DFT results

MgLaLuO4 (I4mm) was studied in GGA-PBE, where its calculated energy band gap equals 3.0 eV.
Within PBE0@PBE, Mo2SSe2Te (P3m1) is found to have a calculated energy band gap of 1.6 eV.
SnPtS4 (Imma, no. 74) (+4.5% shear, axes [100] and [010]) was studied in HSE06@PBE, where its calculated energy band gap equals 1.6 eV.
tetragonal barium metatitanate (P4mm, no. 99) was studied in PW91, where its calculated energy band gap equals 1.9 eV. Measurements on it find a band gap of 3.2 eV (tetragonal).
KCuH3 (I4/mcm, no. 140) (+3% biaxial strain in (001), no Poisson relaxation) was studied in HSE, where its calculated energy band gap equals 0.0 eV.
TaNb2C3 (P-6m2, no. 187) was studied in GGA-PBE, where its calculated energy band gap equals 0.0 eV.
Within GLLB-SC, alpha-B (R-3m) (+1.5% uniaxial strain along [1-100]) is found to have a calculated energy band gap of 1.9 eV. Measurements on unstrained B (phase not stated) find a band gap of 1.5 eV (0 K).
WMoSTe3 (P3m1, no. 156) was studied in GW (G0W0@PBE), where its calculated energy band gap equals 0.9 eV.
Within r²SCAN, LaFe2P2 (I4/mmm, no. 139) (under biaxial strain of -0.8% in the (001) plane) is found to have a calculated energy band gap of 0.0 eV. Measurements on unstrained LaFe2P2 (I4/mmm) find a band gap of 0 eV (a metal, no gap).
Within rSCAN, CdZnO2 (P4/mmm) (at 1 GPa) is found to have a calculated energy band gap of 0.0 eV.
Within GGA-PBEsol, GaVC2 (P6_3mc, no. 186) is found to have a calculated energy band gap of 0.3 eV.
Within optB88-vdW, low-temperature lithium orthoarsenate is found to have a calculated energy band gap of 4.2 eV.